PET-OMAD-S (machine-learned potential) gives cubic intermetallic Ca2La (Fd-3m) (remark: without LO-TO splitting) a highest optical phonon frequency at Γ of 326 1/cm. PET-OMat-S (machine-learned potential) gives trigonal magnesium tin nitride MgSnN2 (P3m1) (remark: without LO-TO splitting) a highest optical phonon frequency at Γ of 629 1/cm. PET-OMat-S (machine-learned potential) gives tetragonal intermetallic CoGa2 (P4/mmm) (remark: without LO-TO splitting) a highest optical phonon frequency at Γ of 231 1/cm. DFT-PBE predicts that a sheet of BiInPBr (remark: without LO-TO splitting) has a highest optical phonon frequency at Γ of 250 1/cm. PET-MAD-S 1.6+D3(BJ) (machine-learned potential) gives monoclinic HfSSe (C2/m) (under 4.5 GPa pressure) (remark: without LO-TO splitting) a highest optical phonon frequency at Γ of 320 1/cm. DFT-r2SCAN predicts that tetragonal potassium copper hydride KCuH3 (I4/mcm) (remark: without LO-TO splitting) has a highest optical phonon frequency at Γ of 1585 1/cm. EAM (force field) gives rhombohedral intermetallic Zr2FeAu3 (R-3m) (remark: without LO-TO splitting) a highest optical phonon frequency at Γ of 233 1/cm. DFT-PBE gives trigonal scandium indium aluminum nitride ScInAl2N4 (P3m1) (remark: without LO-TO splitting) a highest optical phonon frequency at Γ of 770 1/cm. CHGNet 0.3.0 (machine-learned potential) predicts that orthorhombic GeSi5 (Imm2) (ε_[001] = +1%, uniaxial) (remark: without LO-TO splitting) has a highest optical phonon frequency at Γ of 385 1/cm. As measured, AlN (F-43m) has a highest zone-centre phonon of 646 cm⁻¹ (film, infrared spectroscopic ellipsometry). DFT-r2SCAN gives cubic aluminum nitride AlN (Fm-3m) (remark: without LO-TO splitting) a highest optical phonon frequency at Γ of 467 1/cm. PET-MAD-S 1.6 (machine-learned potential) gives VSiC2 (P3m1) (remark: without LO-TO splitting) a highest optical phonon frequency at Γ of 842 1/cm. PET-MAD-S 1.6 (machine-learned potential) gives trigonal Al2GeGa5 (P3m1) (remark: without LO-TO splitting) a highest optical phonon frequency at Γ of 314 1/cm.